Simulation summary

crystal & space group & case & lab value & theory & remark & result \\
\hline
BiTa₂O₆F & Imma & (010) facet & - & r2SCAN meta-GGA & perhaps lowered by a distortion & surface energy σ 0.76 J m-2 \\
Sr₂SbH & P4/nmm & - & - & r²SCAN+rVV10 & - & density ρ 4.61 g/cm3; formation energy ΔE_cp relative to the most competing phases -23 meV/atom; cohesive energy per atom 3.35 eV/atom \\
M'-TmTaO₄ & - & - & - & r²SCAN+rVV10 & 4f levels left out & calculated E_gap 4.57 eV \\
Ruddlesden–Popper Ca₃Mn₂O₇ & Cmc2₁ & - & - & Boltzmann equation in r²SCAN+U & - & proportion of κ_lat due to intermode phonon tunnelling at 300 K (Boltzmann transport, r²SCAN+U) 15.90 %; mean relative phonon linewidth at 300 K (BTE, r2SCAN+U) 2.32 % \\
MgSO₃ & Pnma & - & - & r2SCAN meta-GGA & - & net magnetic moment μ 0.00 μ_B/atom \\
SbTeSe₃ & P2₁/m & - & - & r²SCAN+rVV10 & - & shear modulus μ 10 GPa; Young's modulus 27 GPa \\
CaRu₆P₄ & P-6m2 & - & - & r2SCAN meta-GGA & - & net magnetic moment μ 0.00 μ_B/atom \\
ZnCrTi(PO4)3 & R3c & - & - & r²SCAN+U & without scattering by spins & κ_L along a at 300 K (BTE, r2SCAN+U) 2.22 W/m·K; lattice thermal conductivity along the b axis at 300 K (BTE, r2SCAN+U) 2.22 W/m·K; phonon thermal conductivity in the c direction at 300 K from the BTE with r2SCAN+U force constants 1.97 W/m·K; phonon thermal conductivity κ_ph in the direction where it is highest, from the Boltzmann equation with r2SCAN+U at 300 K 2.22 W/m·K; orientation-averaged κ_ph at 300 K with all elements monoisotopic (Boltzmann transport, r2SCAN with a Hubbard U correction) 2.15 W/m·K \\
Bi2Se3 & Pnma & - & volume = 28.11 Å³/atom (diffraction) & HSE06+D3 & - & V/N 26.6 Å³/atom \\
Cu₂InAlS₄ & I-4 & - & - & Boltzmann equation in the hybrid HSE06 & - & relative weight of the Wigner coherence term in κ_lat at 300 K (BTE with the HSE06 hybrid functional) 2.13 %; lattice thermal conductivity anisotropy ratio κ_max/κ_min at 300 K (BTE, HSE06) 1.01; HSE06 Boltzmann-transport lattice thermal conductivity κ_l along the poorest-conducting direction at 300 K 5.98 W/m·K; phonon ⟨Γ/ω⟩ at 300 K (HSE06, BTE) 3.56 %; average lattice thermal conductivity at 300 K (HSE06) 6 W/m·K \\
Y2B4C & Pbam & - & - & r2SCAN meta-GGA & - & formation energy -0.55 eV/atom \\
CaRhAl & Pbcm & - & - & r2SCAN meta-GGA & - & bulk modulus 72 GPa \\